{"formula": "cubic SrTiO3", "sg": "Pm-3m", "xc": "LDA", "lattice constant a [Å]": 3.858, "density [g/cm³]": 5.308, "mean distance to the nearest neighbour [Å]": 2.089, "mean distance from Sr to its 12 nearest neighbours [Å]": 2.728, "measured": "a = 3.905 Å (perovskite, 298 K, cubic or pseudocubic cell), density = 5.12 g/cm³ (perovskite, from unit-cell volume)"}
{"formula": "WMo", "sg": "Cmmm", "case": "(010) surface, 4.5 Å film", "xc": "PBE", "density of states within about 0.2 eV of the Fermi level [states/eV per atom]": 0.934}
{"formula": "monoclinic Mo3S3Se3Te2W", "sg": "Pm", "xc": "PBE+D3(BJ)", "formation energy [eV per atom]": -0.65}
{"formula": "MoTe2", "sg": "P21/m", "case": "Se substituting for Te (site 3 of 4), 1 in 16", "xc": "LDA", "density of states within about 0.4 eV of the Fermi level [states/eV per atom]": 0.364}
{"formula": "trigonal C2NbSi", "sg": "P3m1", "xc": "PBEsol", "density of states within about 0.4 eV of the Fermi level [states/eV per atom]": 0.355}
{"formula": "hexagonal PaPt3(0001)", "sg": "P6_3/mmc", "case": "film 5.0 angstroms in thickness", "xc": "LDA", "remark": "doubtful: it includes the strain energy of another functional's geometry", "surface energy [J/m²]": 1.69}
{"formula": "β-ZrSi", "sg": "Cmcm", "case": "(010) surface, 19.8 Å film", "xc": "PBEsol", "mean distance to the nearest neighbour [Å]": 2.611, "distance between the film's outermost nuclei [Å]": 17.34, "shortest distance between two atoms [Å]": 2.439}
{"formula": "tetragonal PbS2Se2Sn3", "sg": "P4/mmm", "xc": "r2SCAN+SOC", "volume [Å³ per atom]": 26.3}
{"formula": "TiRuO4", "sg": "Cmmm", "case": "(010) surface, 13.2 Å film", "xc": "r²SCAN", "net magnetic moment [μB per atom]": 0.33}
{"formula": "trigonal CGe6Si", "sg": "P3m1", "case": "Ga atom occupying a Si lattice site, 1 of 4 replaced", "xc": "r²SCAN", "remark": "doubtful: it includes the strain energy of another functional's geometry", "substitution energy [eV]": 0.25}
{"formula": "YbTe", "sg": "Fm-3m", "case": "(001) surface, 15.6 Å film", "xc": "r²SCAN", "surface energy [J/m²]": 0.42}
{"formula": "tetragonal PPbSeY(110)", "sg": "P4/mmm", "case": "film 11.8 angstroms in thickness", "xc": "PBE", "electron affinity [eV]": 3.27}
{"formula": "hexagonal Co3Cu", "sg": "P-6m2", "case": "Ni atom occupying a Co lattice site (next to 12 Co), doped with 16.7% nickel", "xc": "r²SCAN", "density of states within about 0.4 eV of the Fermi level [states/eV per atom]": 0.845, "spin polarisation near the Fermi level [%]": -66.89, "net spin moment of the cell [μB]": 9.679, "largest spin moment on one atom [μB]": 1.957}
{"formula": "tetragonal Mg3O5Zn2", "sg": "I4/mmm", "case": "In atom occupying a Zn lattice site, doped with 25% indium", "xc": "HSE03", "calculated gap between filled and empty levels [eV]": 0.000}
{"formula": "HgZnSe2", "sg": "P3m1", "case": "In substituting for Zn (site 2 of 2), 1 in 8", "xc": "PBE", "substitution energy [eV]": 0.64}
{"formula": "trigonal MoSSe", "sg": "P-3m1", "case": "with +3.6% equibiaxial strain parallel to (0001) in the ordered crystal's frame", "xc": "r2SCANh", "calculated widest gap near the Fermi level [eV]": 1.039, "calculated gap between filled and empty levels [eV]": 1.039, "measured": "MoSSe (P3m1): band gap = 1.96 eV (film, 1 layer, 13 K, scanning tunnelling spectroscopy)"}